Simulation summary

Compound; Symmetry; System; experiment; Theory; Remark; Result
VMnIr2; #123; -; -; MACE-MPA-0 (machine-learned potential); -; "c44 170.5 GPa; Poisson's ratio (Voigt–Reuss–Hill average) 0.231; polycrystalline longitudinal elastic wave velocity vl 5.481 km s⁻¹; polycrystalline shear wave velocity 3.243 km s⁻¹; elastic Debye temperature θD 447.1 K"
TaCu2Al5; I4/mmm; at 6 GPa; -; PET-OMAD-S (machine-learned potential); -; "c44 90.98 GPa; Poisson's ratio (Voigt–Reuss–Hill average) 0.312; polycrystalline longitudinal elastic wave velocity vl 5.873 km s⁻¹; polycrystalline shear wave velocity 3.069 km s⁻¹; elastic Debye temperature θD 427.7 K"
NpSbSe; #129; -; -; PET-OMat-S (machine-learned potential); -; "c44 38.44 GPa; Poisson's ratio (Voigt–Reuss–Hill average) 0.206; polycrystalline longitudinal elastic wave velocity vl 3.461 km s⁻¹; polycrystalline shear wave velocity 2.106 km s⁻¹; elastic Debye temperature θD 236.0 K"
Zr5In2Cd; I4/mmm; -; -; PET-OMat-S (machine-learned potential); -; "c44 62.25 GPa; Poisson's ratio (Voigt–Reuss–Hill average) 0.303; polycrystalline longitudinal elastic wave velocity vl 4.447 km s⁻¹; polycrystalline shear wave velocity 2.364 km s⁻¹; elastic Debye temperature θD 279.3 K"
Ti3Cu2In3; #189; -; -; SevenNet-0 (machine-learned potential); -; "c44 23.34 GPa; Poisson's ratio (Voigt–Reuss–Hill average) 0.400; polycrystalline longitudinal elastic wave velocity vl 4.122 km s⁻¹; polycrystalline shear wave velocity 1.681 km s⁻¹; elastic Debye temperature θD 217.2 K"
PtV2Ge4; #166; -; -; MACE-MPA-0 (machine-learned potential); -; "c44 97.42 GPa; Poisson's ratio (Voigt–Reuss–Hill average) 0.308; polycrystalline longitudinal elastic wave velocity vl 4.825 km s⁻¹; polycrystalline shear wave velocity 2.541 km s⁻¹; elastic Debye temperature θD 329.7 K"
FeCoPt; #194; -; -; MACE-MPA-0 (machine-learned potential); -; "c44 74.40 GPa; Poisson's ratio (Voigt–Reuss–Hill average) 0.294; polycrystalline longitudinal elastic wave velocity vl 5.104 km s⁻¹; polycrystalline shear wave velocity 2.757 km s⁻¹; elastic Debye temperature θD 388.8 K"
PbNiC2O6; #166; -; -; SevenNet-l3i5 (machine-learned potential); -; "c44 3.41 GPa; Poisson's ratio (Voigt–Reuss–Hill average) 0.403"
BaSrScRuO6; #216; -; -; PBEsol; not the ground state; "c44 81.42 GPa; largest local magnetic moment (spin contribution) 1.409 μ_B; Poisson's ratio (Voigt–Reuss–Hill average) 0.261; polycrystalline longitudinal elastic wave velocity vl 6.841 km s⁻¹; polycrystalline shear wave velocity 3.890 km s⁻¹; elastic Debye temperature θD 549.5 K"
ordered PbS0.25Se0.75; #166; -; -; PET-MAD-S 1.6 (machine-learned potential); -; "c44 37.60 GPa; Poisson's ratio (Voigt–Reuss–Hill average) 0.295; polycrystalline longitudinal elastic wave velocity vl 3.198 km s⁻¹; polycrystalline shear wave velocity 1.723 km s⁻¹; elastic Debye temperature θD 186.7 K"
Fe6Co2PtNi; #99; -; -; MACE-MPA-0 (machine-learned potential); -; "c44 122.0 GPa; Poisson's ratio (Voigt–Reuss–Hill average) 0.332; polycrystalline longitudinal elastic wave velocity vl 5.544 km s⁻¹; polycrystalline shear wave velocity 2.779 km s⁻¹; elastic Debye temperature θD 402.9 K"
LiVRhTl; F-43m; on the lattice of LiTaRhTl; -; vdW-DF-C09; -; "c44 15.16 GPa; Poisson's ratio (Voigt–Reuss–Hill average) 0.419; polycrystalline longitudinal elastic wave velocity vl 3.672 km s⁻¹; polycrystalline shear wave velocity 1.373 km s⁻¹; elastic Debye temperature θD 184.4 K"
CrReO6; #123; -; -; CHGNet 0.3.0 (machine-learned potential); -; "c44 42.18 GPa; Poisson's ratio (Voigt–Reuss–Hill average) 0.278; polycrystalline longitudinal elastic wave velocity vl 7.044 km s⁻¹; polycrystalline shear wave velocity 3.908 km s⁻¹; elastic Debye temperature θD 548.3 K"
Ca2VO4; #139; -; -; HSE06; -; "c44 79.02 GPa; largest local magnetic moment (spin contribution) 0.831 μ_B; Poisson's ratio (Voigt–Reuss–Hill average) 0.260; polycrystalline longitudinal elastic wave velocity vl 8.329 km s⁻¹; polycrystalline shear wave velocity 4.746 km s⁻¹; elastic Debye temperature θD 685.1 K"
ordered In0.5Sc0.5N; #164; -; -; PET-OMat-S (machine-learned potential); -; "c44 92.25 GPa; Poisson's ratio (Voigt–Reuss–Hill average) 0.314; polycrystalline longitudinal elastic wave velocity vl 6.383 km s⁻¹; polycrystalline shear wave velocity 3.322 km s⁻¹; elastic Debye temperature θD 454.8 K"
Fe12NiPd3; #221; -; -; PBEsol; -; "c44 111.7 GPa; largest local magnetic moment (spin contribution) 2.842 μ_B; Poisson's ratio (Voigt–Reuss–Hill average) 0.352; polycrystalline longitudinal elastic wave velocity vl 5.635 km s⁻¹; polycrystalline shear wave velocity 2.693 km s⁻¹; elastic Debye temperature θD 392.8 K"
Nb4GaC2P; #187; -; -; MACE-MPA-0 (machine-learned potential); -; "c44 134.8 GPa; Poisson's ratio (Voigt–Reuss–Hill average) 0.276; polycrystalline longitudinal elastic wave velocity vl 6.771 km s⁻¹; polycrystalline shear wave velocity 3.765 km s⁻¹; elastic Debye temperature θD 514.6 K"
Cr4AgCdSe8; F-43m; -; -; r²SCAN; -; "c44 21.19 GPa; largest local magnetic moment (spin contribution) 3.056 μ_B; Poisson's ratio (Voigt–Reuss–Hill average) 0.382; polycrystalline longitudinal elastic wave velocity vl 4.123 km s⁻¹; polycrystalline shear wave velocity 1.800 km s⁻¹; elastic Debye temperature θD 215.5 K"
HfV6P4; P-6m2; -; -; MACE-MPA-0 (machine-learned potential); -; "c44 133.8 GPa; Poisson's ratio (Voigt–Reuss–Hill average) 0.287; polycrystalline longitudinal elastic wave velocity vl 7.392 km s⁻¹; polycrystalline shear wave velocity 4.043 km s⁻¹; elastic Debye temperature θD 563.9 K"
rock-salt InAs; Fm-3m; on the lattice of InP; "unstrained InAs (F-43m): Poisson's ratio = 0.282 (isotropic average of measured elastic constants), longitudinal speed of sound = 4.2 km/s, transverse speed of sound = 2.35 km/s; unstrained InAs (sphalerite, F-43m): Debye temperature = 249 K (0 K)"; PBEsol; -; "c44 19.35 GPa; Poisson's ratio (Voigt–Reuss–Hill average) 0.349; polycrystalline longitudinal elastic wave velocity vl 4.688 km s⁻¹; polycrystalline shear wave velocity 2.260 km s⁻¹; elastic Debye temperature θD 277.4 K"
Nb2CuAl3; R-3m; -; -; PBEsol; -; "c44 118.0 GPa; Poisson's ratio (Voigt–Reuss–Hill average) 0.201; polycrystalline longitudinal elastic wave velocity vl 7.237 km s⁻¹; polycrystalline shear wave velocity 4.427 km s⁻¹; elastic Debye temperature θD 591.6 K"
Sc3Fe2Au; #123; -; -; PET-OMat-S (machine-learned potential); -; "c44 35.37 GPa; Poisson's ratio (Voigt–Reuss–Hill average) 0.342; polycrystalline longitudinal elastic wave velocity vl 4.523 km s⁻¹; polycrystalline shear wave velocity 2.216 km s⁻¹; elastic Debye temperature θD 290.2 K"
Mo4NbN4; #87; -; -; MACE-MPA-0 (machine-learned potential); -; "c44 38.87 GPa; Poisson's ratio (Voigt–Reuss–Hill average) 0.381; polycrystalline longitudinal elastic wave velocity vl 6.831 km s⁻¹; polycrystalline shear wave velocity 2.991 km s⁻¹; elastic Debye temperature θD 451.2 K"
AuIn3P2Te2; P-4m2; -; -; LDA; -; "c44 26.79 GPa; Poisson's ratio (Voigt–Reuss–Hill average) 0.358; polycrystalline longitudinal elastic wave velocity vl 3.774 km s⁻¹; polycrystalline shear wave velocity 1.774 km s⁻¹; elastic Debye temperature θD 194.8 K"